Computed values

At the r2SCAN meta-GGA level, AlMoReO₆ (space group P4₂nm) shows a theoretical band gap of 0.00 eV.
According to r2SCAN meta-GGA, LiSi₃B (space group Pnma) has a theoretical band gap of 0.00 eV.
At the HSE06 hybrid DFT level, BaRuO4 (space group P21/c) shows a theoretical band gap of 2.50 eV.
At the HSE06 hybrid DFT level, PdSnS (space group P2₁3) shows a theoretical band gap of 0.35 eV.
At the HSE06 hybrid DFT level, TlCuHfS₃ (space group Cmcm) shows a theoretical band gap of 1.75 eV.
At the HSE06 hybrid DFT level, CdZn4S5 (space group R3m) shows a theoretical band gap of 2.72 eV. As measured, CdZn4S5 (alloy, F-43m) has a band gap of 3.25 eV (film, 190 nm, optical absorption).
At the r2SCAN meta-GGA level, SiBCP (space group P3m1) shows a theoretical band gap of 1.00 eV.
At the HSE06 hybrid DFT level, Sr9Y2O12 (space group P-3m1) shows a theoretical band gap of 4.79 eV.
At the G0W0 with spin-orbit coupling level, MgZn₄Be₃Te₈ (space group P4̄) shows a theoretical band gap of 3.02 eV.
According to HSE06 hybrid DFT, AgAlGeO₄ (space group I4̄) has a theoretical band gap of 3.36 eV.
According to HSE06 hybrid DFT, Cs₂I₄O₁₁ (space group P2₁) has a theoretical band gap of 4.48 eV.
According to DD-r²SCANH with spin-orbit coupling, InGeS (space group P-3m1) has a theoretical band gap of 1.22 eV.
According to r2SCAN meta-GGA, LiBa₂Mg₂Ga₅N₈ (space group Pm) has a theoretical band gap of 1.84 eV.
At the HSE06 hybrid DFT level, CaMnSiS₄ (space group Cmcm) shows a theoretical band gap of 2.86 eV.
At the GW (G0W0 from r²SCAN) level, aluminum chloride (space group R3̄c) shows a theoretical band gap of 6.16 eV.
At the r2SCAN meta-GGA level, dititanium oxide (space group P4₂/mnm) shows a theoretical band gap of 0.00 eV.
At the HSE06 hybrid DFT level, LuSi₃O (space group P3̄m1) shows a theoretical band gap of 1.39 eV.
According to TASK, Li4TeO5 (space group I4/m) has a theoretical band gap of 3.96 eV.
At the G0W0 with spin-orbit coupling level, LiBiSe₂ (space group Fd3̄m) shows a theoretical band gap of 1.54 eV.
At the r²SCAN+rVV10 level, PbSn₃Ge₂Te₆ (space group P3m1) shows a theoretical band gap of 0.53 eV.
At the HSE06 hybrid DFT level, Cs₃(P₂O₂F₁₀)(PF₆) (space group P1̄) shows a theoretical band gap of 6.63 eV.
At the DD-r²SCANH with spin-orbit coupling level, CdSc₂O₄ (space group Pnma) shows a theoretical band gap of 5.11 eV.
At the HSE06 hybrid DFT level, B₂AsP (space group R3m) shows a theoretical band gap of 1.75 eV.
According to r²SCAN+rVV10, NaVO3 (space group R3c) has a theoretical band gap of 2.40 eV. In experiments on NaVO3 (C2/c), the band gap is 3.1 eV (powder, 295 K, diffuse reflectance).
At the r²SCAN+rVV10 level, Cd₂GeAs₄ (space group Pnma) shows a theoretical band gap of 0.45 eV.
According to HSE06 hybrid DFT, BeB₂O₄ (space group Pmn2₁) has a theoretical band gap of 9.72 eV.
At the HSE06 hybrid DFT level, Y₅Bi₂O₆F₉ (space group C2) shows a theoretical band gap of 4.80 eV.
According to HSE06 hybrid DFT, NH₄PbF₃ (space group R3c) has a theoretical band gap of 5.18 eV.
According to HSE06 hybrid DFT, chalcopyrite ZnSiSb₂ has a theoretical band gap of 1.15 eV.
At the HSE06 hybrid DFT level, RbPrS₂ (space group R3̄m) (remark: 4f levels left out) shows a theoretical band gap of 3.12 eV.
According to HSEsol, Ir₂Pt₃P₁₀ (space group P2₁/c) has a theoretical band gap of 1.30 eV.
At the HSEsol level, Cs2Te2S (space group Pnma) shows a theoretical band gap of 1.80 eV.